Computed values

SrSi2 in P4332 was studied in PBEsol, where its polycrystalline longitudinal elastic wave velocity vl equals 5.508 km/s, its vt (polycrystal) equals 3.029 km/s and its ΘD (elastic) equals 354.4 K. Experimentally, it has a Debye temperature of 380 K (polycrystal, from elastic constants, quoted from Hashimoto et al.).
tetragonal Co2IrZn in P4/mmm was studied in PBEsol, where its polycrystalline longitudinal elastic wave velocity vl equals 4.928 km/s, its vt (polycrystal) equals 2.345 km/s and its ΘD (elastic) equals 342.0 K.
Within PBEsol, monoclinic W2VC3 in Cm is found to have a polycrystalline longitudinal elastic wave velocity vl of 7.304 km/s, a vt (polycrystal) of 4.273 km/s and a ΘD (elastic) of 657.2 K.
orthorhombic ordered Ba0.5Sr0.5Mg2Cu2 in Cmmm was studied in PBEsol, where its polycrystalline longitudinal elastic wave velocity vl equals 3.927 km/s, its vt (polycrystal) equals 1.992 km/s and its ΘD (elastic) equals 236.9 K.
orthorhombic SrZnGa in Imm2 was studied in PBEsol, where its polycrystalline longitudinal elastic wave velocity vl equals 3.989 km/s, its vt (polycrystal) equals 2.372 km/s and its ΘD (elastic) equals 276.2 K.
cubic Ba3ZnO in Pm-3m was studied in MACE-MPA-0 (machine-learned potential), where its polycrystalline longitudinal elastic wave velocity vl equals 3.084 km/s, its vt (polycrystal) equals 1.756 km/s and its ΘD (elastic) equals 180.5 K.
Within PET-MAD-S 1.6 (machine-learned potential), Zr3InC in Pm-3m is found to have a polycrystalline longitudinal elastic wave velocity vl of 5.562 km/s, a vt (polycrystal) of 3.055 km/s and a ΘD (elastic) of 378.5 K.
Within PBEsol, cubic ZrSi (zirconium monosilicide) in Fm-3m is found to have a polycrystalline longitudinal elastic wave velocity vl of 5.973 km/s, a vt (polycrystal) of 3.042 km/s and a ΘD (elastic) of 379.8 K.
Within PBEsol, orthorhombic ordered Al0.25Ga0.75As0.25Sb0.75 in Pmm2 is found to have a polycrystalline longitudinal elastic wave velocity vl of 4.398 km/s, a vt (polycrystal) of 2.525 km/s and a ΘD (elastic) of 278.2 K.
Within MACE-MPA-0 (machine-learned potential), cubic Ba2LaPdO6 in Fm-3m is found to have a polycrystalline longitudinal elastic wave velocity vl of 4.995 km/s, a vt (polycrystal) of 2.589 km/s and a ΘD (elastic) of 341.1 K.
Within PET-OMAD-S (machine-learned potential), TiPdPb in F-43m is found to have a polycrystalline longitudinal elastic wave velocity vl of 4.058 km/s, a vt (polycrystal) of 1.995 km/s and a ΘD (elastic) of 244.9 K.
Within HSE06, orthorhombic Sr2PdPtAg2Ge4 in C222 is found to have a polycrystalline longitudinal elastic wave velocity vl of 3.980 km/s, a vt (polycrystal) of 2.084 km/s and a ΘD (elastic) of 252.9 K.
orthorhombic In4P2NSb in Pmm2 was studied in PET-OMAD-S (machine-learned potential), where its polycrystalline longitudinal elastic wave velocity vl equals 4.258 km/s, its vt (polycrystal) equals 2.235 km/s and its ΘD (elastic) equals 257.2 K.
monoclinic ordered MgSiAs0.5P1.5 in C2 was studied in PBEsol, where its polycrystalline longitudinal elastic wave velocity vl equals 6.520 km/s, its vt (polycrystal) equals 3.392 km/s and its ΘD (elastic) equals 407.5 K.
MgSc3O in Pmmm was studied in PBEsol, where its polycrystalline longitudinal elastic wave velocity vl equals 6.671 km/s, its vt (polycrystal) equals 3.931 km/s and its ΘD (elastic) equals 494.0 K.
Within HSE06, cubic Ti3GaB in Pm-3m is found to have a polycrystalline longitudinal elastic wave velocity vl of 7.740 km/s, a vt (polycrystal) of 4.794 km/s and a ΘD (elastic) of 638.1 K.
Within HSE06, tetragonal PdAu2In in I-4m2 is found to have a polycrystalline longitudinal elastic wave velocity vl of 3.398 km/s, a vt (polycrystal) of 1.269 km/s and a ΘD (elastic) of 165.1 K.
tetragonal MnCo2Pt in P4/mmm was studied in PBEsol, where its polycrystalline longitudinal elastic wave velocity vl equals 5.521 km/s, its vt (polycrystal) equals 3.275 km/s and its ΘD (elastic) equals 476.8 K.
monoclinic ordered Mo0.5W0.5Pt5 in C2/m was studied in PBEsol, where its polycrystalline longitudinal elastic wave velocity vl equals 4.572 km/s, its vt (polycrystal) equals 2.246 km/s and its ΘD (elastic) equals 304.2 K.
rhombohedral Na4ZnAsP in R3m was studied in PBEsol, where its polycrystalline longitudinal elastic wave velocity vl equals 4.037 km/s, its vt (polycrystal) equals 2.199 km/s and its ΘD (elastic) equals 247.9 K.
cubic Hf2RhZn in Fm-3m was studied in PET-OMAD-S (machine-learned potential), where its polycrystalline longitudinal elastic wave velocity vl equals 3.820 km/s, its vt (polycrystal) equals 1.468 km/s and its ΘD (elastic) equals 191.7 K.
Within PBEsol, monoclinic ordered Si1.5Sn0.25Ge0.25C in Cm is found to have a polycrystalline longitudinal elastic wave velocity vl of 6.766 km/s, a vt (polycrystal) of 3.633 km/s and a ΘD (elastic) of 494.5 K.
SrCaMgGa in F-43m was studied in SevenNet-0 (machine-learned potential), where its polycrystalline longitudinal elastic wave velocity vl equals 3.373 km/s, its vt (polycrystal) equals 1.432 km/s and its ΘD (elastic) equals 155.4 K.
cubic NiAuTe in F-43m was studied in MACE-MPA-0 (machine-learned potential), where its polycrystalline longitudinal elastic wave velocity vl equals 3.037 km/s, its vt (polycrystal) equals 0.987 km/s and its ΘD (elastic) equals 124.5 K.
Within MACE-MPA-0 (machine-learned potential), cubic Ba2RuInO6 in Fm-3m (remark: not the ground state) is found to have a polycrystalline longitudinal elastic wave velocity vl of 5.741 km/s, a vt (polycrystal) of 3.198 km/s and a ΘD (elastic) of 435.8 K.
Within PBEsol, orthorhombic BeCd3Se2Te2 in Fmm2 is found to have a polycrystalline longitudinal elastic wave velocity vl of 3.659 km/s, a vt (polycrystal) of 1.839 km/s and a ΘD (elastic) of 203.3 K.
Within PET-OMat-S (machine-learned potential), monoclinic ordered In0.5Ga0.5AlBSb3 in Cm is found to have a polycrystalline longitudinal elastic wave velocity vl of 4.168 km/s, a vt (polycrystal) of 2.298 km/s and a ΘD (elastic) of 253.8 K.
Within PET-OMat-S (machine-learned potential), cubic ordered Ta0.5Nb0.5Co3 in Fm-3m is found to have a polycrystalline longitudinal elastic wave velocity vl of 5.797 km/s, a vt (polycrystal) of 3.245 km/s and a ΘD (elastic) of 469.0 K.
TaNb3Co4Si4 in P-43m was studied in PBEsol, where its polycrystalline longitudinal elastic wave velocity vl equals 6.875 km/s, its vt (polycrystal) equals 3.868 km/s and its ΘD (elastic) equals 526.2 K.
tetragonal Y3LuZn2In2 in P-4m2 was studied in r2SCAN, where its polycrystalline longitudinal elastic wave velocity vl equals 4.071 km/s, its vt (polycrystal) equals 2.285 km/s and its ΘD (elastic) equals 261.6 K.
orthorhombic BeZnTe2 in Pmc21 was studied in PBEsol, where its polycrystalline longitudinal elastic wave velocity vl equals 4.175 km/s, its vt (polycrystal) equals 2.359 km/s and its ΘD (elastic) equals 267.5 K.
MoPbO2 in C2/m was studied in rVV10, where its polycrystalline longitudinal elastic wave velocity vl equals 3.758 km/s, its vt (polycrystal) equals 1.589 km/s and its ΘD (elastic) equals 210.7 K.